| crystal | symmetry | system | method | remark | highest zone-center phonon [cm-1] | expt. |
|---|---|---|---|---|---|---|
| Ga3AlAs4 | I-42m | - | r2SCAN | without LO-TO splitting | 362 | - |
| calcite-type ZnCO3 | - | - | MACE-MPA-0 (machine-learned potential) | without LO-TO splitting | 1362 | highest zone-centre phonon 1408 cm⁻¹ (powder, Raman) |
| Na4Mg2CS2 | P4/mmm, #123 | - | r2SCAN | without LO-TO splitting | 388 | - |
| Pt3CuAl4 | R3, #146 | - | EAM (force field) | without LO-TO splitting | 313 | - |
| ScGaN2 | P3m1 | on the lattice of ScInN2 | PBEsol | without LO-TO splitting | 530 | - |
| full-Heusler Co2FeSi | - | - | LDA | without LO-TO splitting | 335 | - |
| Te3MoO12 | Im-3m, #229 | - | PET-OMat-S (machine-learned potential) | without LO-TO splitting | 913 | - |
| NiPtAl6 | P-6m2, #187 | - | EAM (force field) | without LO-TO splitting | 260 | - |
| ordered K2Te0.75Se0.25 | Pm-3m, #221 | - | MACE-MPA-0+D3(BJ) (machine-learned potential) | without LO-TO splitting | 137 | - |
| Ta2S5 | Pbam, #55 | - | MACE-MPA-0 (machine-learned potential) | without LO-TO splitting | 403 | - |
| TiAl | P-6m2, #187 | - | PBEsol | without LO-TO splitting | 344 | - |
| chalcopyrite AgGaS2 | I-42d, #122 | under biaxial strain of +1% in the (001) plane | PBE | without LO-TO splitting | 343 | unstrained AgGaS2 (I-42d): highest zone-centre phonon 368 cm⁻¹ (a transverse E mode) |